In the lab, GaN (F-43m) shows a highest zone-centre phonon of 552 cm⁻¹. According to rVV10, gallium(III) nitride (P63/mmc, hexagonal) (remark: without LO-TO splitting) has a highest phonon wavenumber at q = 0 (without LO–TO splitting) of 699 1/cm.
In experiments on GaS (β, P63/mmc), the highest zone-centre phonon is 357.6 cm⁻¹ (298 K, A1g mode, Raman). At the PBE+D3(BJ) level, gallium(II) sulfide (P-6m2, hexagonal) (remark: without LO-TO splitting) shows a highest phonon wavenumber at q = 0 (without LO–TO splitting) of 359 1/cm.
At the PET-OMat-S (machine-learned potential) level, MnCuB8 (C2/m, monoclinic) (remark: without LO-TO splitting) shows a highest phonon wavenumber at q = 0 (without LO–TO splitting) of 890 1/cm.
At the GGA-PBEsol level, ordered Mg0.5Cd0.5Te (P-4m2, tetragonal) (+1.2% uniaxial strain parallel to [001]) (remark: without LO-TO splitting) shows a highest phonon wavenumber at q = 0 (without LO–TO splitting) of 257 1/cm.
According to LDA, SrTiO2Se (Pmm2) (remark: without LO-TO splitting) has a highest phonon wavenumber at q = 0 (without LO–TO splitting) of 765 1/cm.
According to GGA-PBEsol, zinc metasilicate ilmenite (remark: without LO-TO splitting) has a highest phonon wavenumber at q = 0 (without LO–TO splitting) of 767 1/cm.
At the GGA-PBEsol level, CsZnF3 (Pm-3m) (remark: without LO-TO splitting) shows a highest phonon wavenumber at q = 0 (without LO–TO splitting) of 295 1/cm.
At the SevenNet-0 (machine-learned potential) level, CrTaO4 (Cmcm) (remark: without LO-TO splitting) shows a highest phonon wavenumber at q = 0 (without LO–TO splitting) of 923 1/cm.
At the GGA-PBE level, InAuSb2 (P3m1, trigonal) (remark: without LO-TO splitting) shows a highest phonon wavenumber at q = 0 (without LO–TO splitting) of 157 1/cm.
According to r²SCAN, glaserite-type K3NaSe2O8 ([1-100] axis strained by +3%, remaining dimensions unchanged) (remark: without LO-TO splitting) has a highest phonon wavenumber at q = 0 (without LO–TO splitting) of 926 1/cm.
According to GGA-PBE, Sn3HfO8 (R-3, rhombohedral) (remark: without LO-TO splitting) has a highest phonon wavenumber at q = 0 (without LO–TO splitting) of 640 1/cm.
According to GGA-PBE, RbCuTe (P4/nmm) (remark: without LO-TO splitting) has a highest phonon wavenumber at q = 0 (without LO–TO splitting) of 114 1/cm.
According to rVV10, half-Heusler NbCoSb (F-43m, cubic) (remark: without LO-TO splitting) has a highest phonon wavenumber at q = 0 (without LO–TO splitting) of 215 1/cm.
According to RPBE, Lu2ScZn9 (P-3m1, trigonal) (remark: without LO-TO splitting) has a highest phonon wavenumber at q = 0 (without LO–TO splitting) of 235 1/cm.
At the MACE-MPA-0 (machine-learned potential) level, In3Ga2AlAs6 (Cm, monoclinic) (remark: without LO-TO splitting) shows a highest phonon wavenumber at q = 0 (without LO–TO splitting) of 323 1/cm.
At the PET-MAD-S 1.6 (machine-learned potential) level, a 2D sheet of ordered W0.5Mo0.5Te2 (biaxially strained in plane by +1.6%) (remark: without LO-TO splitting) shows a highest phonon wavenumber at q = 0 (without LO–TO splitting) of 273 1/cm.